Calculations on FeNi (R-3m) ((0001) in-plane biaxial strain of +1.5%, no out-of-plane cell relaxation) with PBE yield a N(E) within ~0.2 eV of E_F of 0.983 states/eV per atom, an average Fermi velocity of 3.284 10⁵ m/s, a spin polarization ratio near the Fermi energy of -65.98 %, a highest spin magnetic moment among all atomic sites of 2.621 μ_B and a mean in-plane normal stress in the tension-positive convention of 5.791 GPa. As measured, unstrained FeNi (alloy, Fm-3m) has an ordered moment of 2.6 μB (for Fe, neutron diffuse scattering).
With PBE, we obtain for B2 CuTi (Pm-3m) (P4/mmm symmetry prior to optimization) a N(E) within ~0.2 eV of E_F of 1.923 states/eV per atom, an average Fermi velocity of 1.927 10⁵ m/s and a relative energy vs. the P-6m2 polymorph of -139.4 meV per atom.
Calculations on ZnCu6Ge (P-6m2) (under biaxial strain of -1.6% in the (0001) plane) with LDA yield a N(E) within ~0.2 eV of E_F of 0.283 states/eV per atom.
Calculations on ordered Ba0.5Sr0.5RuO3 (Amm2) with PBE yield a N(E) within ~0.2 eV of E_F of 0.640 states/eV per atom.
With LDA, we obtain for LaSi2 (I4/mmm) a N(E) within ~0.2 eV of E_F of 0.498 states/eV per atom and an average Fermi velocity of 6.309 10⁵ m/s.
With r2SCAN+D3(BJ), we obtain for Mg2Ag2CO (R3m) (under biaxial strain of +1.6% in the (0001) plane) a N(E) within ~0.2 eV of E_F of 0.329 states/eV per atom.
Calculations on ordered Mg0.5Cd0.5ScV (Cmmm) (under biaxial strain of +2.4% in the (001) plane) with PBE (remark: doubtful) yield a N(E) within ~0.2 eV of E_F of 0.635 states/eV per atom.
Calculations on NiPt5Si3 (Amm2) with rSCAN yield a N(E) within ~0.2 eV of E_F of 0.203 states/eV per atom.
With WC, we obtain for a sheet of ordered WTe0.75S1.25 (biaxial in-plane strain ε = -1.5%) a N(E) within ~0.2 eV of E_F of 0.268 states/eV per atom.
With PBEsol, we obtain for RuHfSr2O6 (I4/m) ((100) in-plane biaxial strain of +2%, no out-of-plane cell relaxation) a N(E) within ~0.2 eV of E_F of 0.278 states/eV per atom, a spin polarization ratio near the Fermi energy of -94.79 %, a highest spin magnetic moment among all atomic sites of 1.387 μ_B, a strain energy of 12.38 meV per atom and a mean in-plane normal stress in the tension-positive convention of 7.812 GPa.
Calculations on MoNbN2 (P-6m2) (under biaxial strain of -2% in the (0001) plane) with r²SCAN yield a N(E) within ~0.2 eV of E_F of 0.513 states/eV per atom, an average Fermi velocity of 3.606 10⁵ m/s, a strain energy of 19.30 meV per atom and a mean in-plane normal stress in the tension-positive convention of -14.72 GPa.
With PBE, we obtain for Ba2FeNbO6 (Pmm2) a N(E) within ~0.2 eV of E_F of 0.234 states/eV per atom, a spin polarization ratio near the Fermi energy of -55.38 % and a highest spin magnetic moment among all atomic sites of 3.575 μ_B.
Calculations on RuNiGeSi (Pm) with MS2 (remark: doubtful) yield a N(E) within ~0.2 eV of E_F of 0.182 states/eV per atom.
With WC, we obtain for Ni2SSe (R-3m) a N(E) within ~0.2 eV of E_F of 0.640 states/eV per atom and an average Fermi velocity of 4.964 10⁵ m/s.
With revPBE, we obtain for zinc-blende NbN (F-43m) a N(E) within ~0.2 eV of E_F of 0.673 states/eV per atom.
Calculations on ordered Hf0.6Zr0.4C (C2/m) (uniaxial [001] strain of -1.6%) with PBE yield a N(E) within ~0.2 eV of E_F of 0.142 states/eV per atom, a strain energy of 4.105 meV per atom and an applied uniaxial stress (σ > 0 for tension) of -6.317 GPa.
With PBE, we obtain for ordered Hf0.5Ti0.5N (P4/mmm) (P = 6 GPa) a N(E) within ~0.2 eV of E_F of 0.404 states/eV per atom and an average Fermi velocity of 7.454 10⁵ m/s.
With MS2, we obtain for 1T-TiTe2 (uniaxial [1-100] strain of +2.4%) a N(E) within ~0.2 eV of E_F of 0.412 states/eV per atom and an average Fermi velocity of 4.725 10⁵ m/s.
Calculations on FeCaBa2O4 (Pmmm) (lattice fixed to that of Sr2CaFeO4) with PBEsol yield a N(E) within ~0.2 eV of E_F of 0.279 states/eV per atom, a spin polarization ratio near the Fermi energy of -42.72 % and a highest spin magnetic moment among all atomic sites of 2.878 μ_B.
Calculations on AuPtLa2 (Amm2) (shear strain of +3.6% between the [010] and [100] directions) with PBEsol yield a N(E) within ~0.2 eV of E_F of 0.814 states/eV per atom, a strain energy of 3.229 meV per atom and a shear stress τ of 1.117 GPa.
Calculations on MnSi (Pm-3m) with PBE yield a N(E) within ~0.2 eV of E_F of 0.990 states/eV per atom and an average Fermi velocity of 3.902 10⁵ m/s.
Calculations on ordered W0.8Mo0.2N (P-6m2) (uniaxial [0001] strain of -0.5%) with SCAN yield a N(E) within ~0.2 eV of E_F of 0.518 states/eV per atom.
Calculations on ZrNi2GeN4 (Cm) with PBEsol yield a N(E) within ~0.2 eV of E_F of 0.375 states/eV per atom.
With vdW-DF-cx, we obtain for Al2RuBiO6 (R3) (P = 5 GPa) a N(E) within ~0.2 eV of E_F of 0.452 states/eV per atom, a spin polarization ratio near the Fermi energy of -87.16 % and a highest spin magnetic moment among all atomic sites of 0.694 μ_B.